Simulation summary

r²SCAN+D4 predicts that Br2Ti (space group P-3m1) has a μ_spin(Ti) of 1.52 μ_B.
G₀W₀@r²SCAN gives AsIn (using the r2SCAN-rVV10 relaxed structure) a calculated direct band gap of 0.39 eV. In the lab, AsIn (F-43m) shows a band gap of 0.35 eV (298 K).
r2SCAN gives Pb3Bi(PO4)3 (space group Cc) a volume per atom of 15 Å3/atom.
LDA predicts that cubic Br4Ti has a calculated direct band gap of 2.60 eV.
mTASK predicts that cubic perovskite CaCl3Cs (using the r2SCAN-rVV10 relaxed structure) has a calculated direct band gap of 8.37 eV.
optB86b-vdW predicts that dhcp La has an incompressibility of 27 GPa. As measured, it has a bulk modulus of 27.9 GPa (4-layer polytype, CRC handbook value).
r2SCAN gives HfRh (space group Pm-3m) a unit cell dimension a of 3.251 angstrom. In experiments on it, a = 3.227 Å (CsCl type, X-ray diffraction).
LDA predicts that orthorhombic CaO3Zr has a formation energy of -3.7 eV per atom. Experiment gives it a formation enthalpy of -1765.2 kJ/mol (298 K).
r²SCAN+rVV10 gives CuCd(SeO3)2 (space group P21/c) a μ_spin(Cu) of 0.68 μ_B.
MS2 predicts that NaAsS2 (space group P21/c) has a volume per atom of 23 Å3/atom. In experiments on it, the volume is 23.13 Å³/atom (diffraction).
r²SCAN0 gives post-perovskite CaO3Pt a calculated energy band gap of 4.3 eV.
r²SCAN0 gives GeIn2Li2Se6 (space group Cc) (using the r2SCAN-rVV10 relaxed structure) a calculated direct band gap of 3.05 eV. Experimentally, GeIn2Li2Se6 (Cc) has a band gap of 2.3 eV.
CAM-B3LYP gives CsO6ScSe2 (space group Pnma) (using the r²SCAN-relaxed structure) a calculated direct band gap of 9.09 eV. Experiment gives it an optical gap of 5.2 eV (298 K, UV-vis diffuse reflectance).
HSEsol gives half-Heusler NiSbY a formation energy of -1.1 eV per atom.
vdW-DF2 gives gamma-Ge3N4 (space group Fd-3m) a C33 of 278 GPa, a C44 of 186 GPa and a C66 of 186 GPa.
PBEsol predicts that alpha-NiS (space group P63/mmc) has a unit cell dimension a of 3.405 angstrom and a unit cell dimension c of 5.075 angstrom. In experiments on NiS (P63/mmc), a = 3.428, c = 5.34 Å (B8 (NiAs type)).
B3LYP gives Ba2InSe5Sm (space group Cmc21) a unit cell dimension a of 4.370 angstrom, a lattice constant b of 19.607 angstrom and a unit cell dimension c of 13.735 angstrom. When it is measured, a = 4.287, b = 18.805, c = 13.25 Å (153 K, diffraction, on the paper's own axes).
optB88-vdW predicts that B4C (space group Cm) has an isotropic shear modulus of 201 GPa, an isotropic Young's modulus of 470 GPa and a ν (polycrystalline) of 0.169. When B4C (R-3m) is measured, the shear modulus is 188 GPa (ceramic, hot pressed), the Young's modulus is 445 GPa and the Poisson's ratio is 0.17 (ceramic, hot pressed).
CAM-B3LYP predicts that alpha-MnS (space group Fm-3m) (on the r2SCAN structure) has a calculated energy band gap of 5.7 eV.
PBE gives As2Cd3 (space group I41/acd) a formation energy of -0.1 eV per atom. When As2Cd3 (I41/acd) is measured, the formation enthalpy is -9.1 kcal/mol (tetragonal, 298 K).
rev-vdW-DF2 gives AgCs2F4 (space group Cmce) (remark: in its own antiferromagnetic order) a net magnetic moment μ of 0.0 μ_B/atom. In experiments on it, the saturation moment per atom is 0.1286 μB (saturation magnetization).
SCAN predicts that Ga5O12Y3 garnet has a volume per atom of 12 Å3/atom. In experiments on Ga5O12Y3 (Ia-3d), the volume is 11.55 Å³/atom (diffraction).
HSE06, corrected for spin-orbit coupling gives ferroelectric Bi2Nb2O9Sr a formation energy of -2.3 eV per atom.
PBE0 gives Mn4Nb2O9 (space group P-3c1) a formation energy of -2.4 eV per atom.
BEEF-vdW predicts that P2S8Zn3 (space group P-4n2) has a unit cell dimension a of 7.941 angstrom and a unit cell dimension c of 9.240 angstrom. As measured, P2S8Zn3 (P-4n2) has a = 7.823, c = 9.053 Å (diffraction).
LDA predicts that GaZr2 (space group I4/mcm) has a unit cell dimension a of 6.545 angstrom and a unit cell dimension c of 5.367 angstrom. Experimentally, it has a = 6.708, c = 5.437 Å (diffraction).
revPBE+D3 gives CaF2 (space group Fm-3m) an electronic part of the relative permittivity (εel) of 2.25. Measurements on it find an electronic permittivity of 2.06 (fluorite, above 10^12 Hz).
vdW-DF-cx predicts that hexagonal B2Mg has a C33 of 260 GPa, a C44 of 73.3 GPa and a C66 of 182 GPa.
LAK predicts that double perovskite AgBr6Cs2Tl has a volume per atom of 36 Å3/atom.
vdW-DF2 predicts that LiYF4 (space group I41/a) has a longitudinal velocity of sound of 5.73 km/s, a vT of 2.99 km/s and a TD of 425 K.
RPBE gives galenobismutite (Bi2PbS4) (remark: it relaxed far from the starting structure) a unit cell dimension a of 12.932 angstrom, a lattice constant b of 4.104 angstrom and a unit cell dimension c of 15.217 angstrom. Experimentally, Bi2PbS4 (Pnma) has a = 11.742, b = 4.081, c = 14.522 Å (diffraction, on the paper's own axes).
r2SCAN predicts that spinel CdCr2Se4 has a longitudinal velocity of sound of 4.45 km/s and a TD of 263 K. When CdCr2Se4 (Fd-3m) is measured, the Debye temperature is 237 K (polycrystal, calorimetric, low-temperature heat capacity).